Computed values

Ir$_{6}$Li$_{6}$Zn$_{2}$SnGe in No. 42 by GGA-PBE => volume 14.2 Å3/atom
KGe$_{3}$P$_{3}$ in No. 26, +1.2% biaxial strain parallel to (001) by BLYP+D3 => volume 26.8 Å3/atom
Ta2WCN2 in Amm2, +2.4% biaxial strain in the (100) plane by GGA-PBE => volume 11.3 Å3/atom
In3GaSe3S in P3m1 by PET-OMAD-S+D3(BJ) (machine-learned potential) => volume 25.6 Å3/atom
CdZnTe$_{2}$ in No. 156 by Stillinger-Weber (force field) => volume 31.0 Å3/atom
Hf$_{3}$Ni$_{2}$Si$_{3}$ in No. 63 by DFT-LDA => volume 14.6 Å3/atom [lab value: volume 15.35 Å³/atom (diffraction)]
PdFe$_{5}$ in No. 187 by SevenNet-l3i5 (machine-learned potential) => volume 11.8 Å3/atom
Mg2Zn5O7 in R3m, at 8 GPa by GGA-PBEsol => volume 11.2 Å3/atom
MgS in F-43m by GGA-PBE => volume 23.6 Å3/atom [lab value: MgS (Fm-3m): volume 17.61 Å³/atom (diffraction)]
Ti$_{3}$Co$_{3}$GeSi$_{2}$ in No. 174 by GGA-PBE => volume 13.2 Å3/atom
LaRu$_{4}$P$_{12}$ in No. 204, -1.6% biaxial strain parallel to (111) by GGA-PBEsol => volume 14.9 Å3/atom
InAl$_{7}$N$_{8}$ in No. 123 by GGA-PBEsol => volume 9.0 Å3/atom
ScInN$_{2}$ in No. 166, +1.5% biaxial strain parallel to (0001) by PET-OMat-S+D3(BJ) (machine-learned potential) => volume 12.2 Å3/atom
CsAlO2 in Fd-3m, +1% biaxial strain in the (001) plane by PET-OMat-S (machine-learned potential) => volume 17.4 Å3/atom [lab value: unstrained CsAlO2 (Fd-3m): volume 16.60 Å³/atom (diffraction)]
In$_{3}$AlSb$_{4}$ in No. 6, uniaxial strain ε = -1% along [100] by SevenNet-l3i5 (machine-learned potential) => volume 34.7 Å3/atom
SnSi$_{2}$ in No. 8, uniaxial strain ε = +3.6% along [100] by PET-OMat-S (machine-learned potential) => volume 25.6 Å3/atom
W$_{6}$Ni$_{16}$Si$_{7}$ in No. 225 by GGA-PBE => volume 11.9 Å3/atom
In4Te3 in R-3m by PET-OMat-S (machine-learned potential) => volume 31.8 Å3/atom [lab value: In4Te3 (Pnnm): volume 31.62 Å³/atom (diffraction)]
willemite-II silicon nitride, at a pressure of 8 GPa by GGA-PBEsol => volume 9.3 Å3/atom [lab value: Si3N4 (P63/m) at ambient pressure: volume 10.40 Å³/atom (295 K, diffraction)]
Cu2InGaO4 in P-3m1 by MACE-MPA-0 (machine-learned potential) => volume 12.9 Å3/atom
MoP (molybdenum phosphide) in No. 194, uniaxial strain ε = +3% along [1-100] by r²SCAN => volume 14.7 Å3/atom [lab value: unstrained MoP (P-6m2): volume 14.35 Å³/atom (diffraction)]
Sn$_{2}$SSe in No. 166 by GGA-PBE => volume 26.3 Å3/atom
YScTaNbO8 in P2, -2.4% uniaxial strain along [001] by r²SCAN => volume 12.1 Å3/atom
cubic BaFeO$_{3}$ by PET-OMat-S (machine-learned potential) => volume 13.1 Å3/atom [lab value: BaFeO3 (R3m): volume 13.08 Å³/atom (293 K, diffraction)]